* C10H10N4O3 (space group C2): r2SCAN+SOC r2SCAN gap with the coupling 2.64 eV
* C34H28N6O2 (space group P-1): r2SCAN+SOC r2SCAN gap with the coupling 3.24 eV
* Ba3YIrO6 (space group R-3c): r2SCAN+SOC r2SCAN gap with the coupling 2.19 eV
* Hf2SSe3 (space group Pmn21): r2SCAN+SOC r2SCAN gap with the coupling 0.79 eV; vs experimental value: Hf2SSe3 (alloy, P-3m1): band gap = 1.35 eV (300 K, optical absorption edge)
* TeOF2 (space group P21): r2SCAN+SOC r2SCAN gap with the coupling 4.65 eV
* BaCaGa4O8 (barium calcium gallium oxide) (space group Imm2): r2SCAN+SOC r2SCAN gap with the coupling 3.84 eV
* C3N7O3Rb (space group Pca21): r2SCAN+SOC r2SCAN gap with the coupling 2.50 eV
* Mg2O7Te2 (space group Cm): r2SCAN+SOC r2SCAN gap with the coupling 3.51 eV
* As2ClLa3O7 (space group P42/mnm): r2SCAN+SOC r2SCAN gap with the coupling 3.57 eV
* BaCu2O2 (barium copper oxide) (space group I41/amd): r2SCAN+SOC r2SCAN gap with the coupling 1.55 eV
* Br2Cl4HfRb2 (space group I4/mmm): r2SCAN+SOC r2SCAN gap with the coupling 3.79 eV
* C4O2SCl4 (space group C2/c): r2SCAN+SOC r2SCAN gap with the coupling 2.23 eV
* BaLaAgSe2S (space group Cmcm): r2SCAN+SOC r2SCAN gap with the coupling 1.84 eV
* SrV2F12 (strontium vanadium fluoride) (space group P-4m2): r2SCAN+SOC r2SCAN gap with the coupling 3.30 eV
* KW2O5(AsO4) (space group P212121): r2SCAN+SOC r2SCAN gap with the coupling 2.50 eV
* C6H8I4N4Pb (space group C2/c): r2SCAN+SOC r2SCAN gap with the coupling 1.31 eV